With r2SCAN, we obtain for ScP2 in Pnma a volume per atom of 16.4 Å3/atom. Calculations on Cu3Fe4LaO12 in Im-3 with PBE yield a volume per atom of 9.9 Å3/atom. Experimentally, it has a volume of 10.21 Å³/atom (100 K, diffraction). With HSE06, we obtain for Na2O4Pd3 in Immm a volume per atom of 12.2 Å3/atom. Calculations on MgNa3NbO5 in C2/c with r2SCAN yield a volume per atom of 11.3 Å3/atom. Calculations on Cu3KPt2 in P6/mmm with r2SCAN yield a volume per atom of 17.0 Å3/atom. With HSE06, we obtain for GeLiNaO3 in C2/m a volume per atom of 9.4 Å3/atom. With r²SCAN+U, we obtain for F6MgPb in R-3 a volume per atom of 13.8 Å3/atom. When F6MgPb (R-3) is measured, the volume is 13.88 Å³/atom (diffraction). Calculations on La2O11Sr5V2 in I4/mmm with r²SCAN+U yield a volume per atom of 14.9 Å3/atom. Calculations on GeTi3 in Cmcm (nonmagnetic calculation) with r2SCAN yield a volume per atom of 16.7 Å3/atom. With r²SCAN+rVV10, we obtain for FOV in P21/c a volume per atom of 10.8 Å3/atom. With r2SCAN, we obtain for BiLiS2 in R-3m a volume per atom of 21.5 Å3/atom. Calculations on CeCuSn in P63mc with r2SCAN yield a volume per atom of 24.3 Å3/atom. In experiments on CeCuSn (P63/mmc), the volume is 23.84 Å³/atom (diffraction).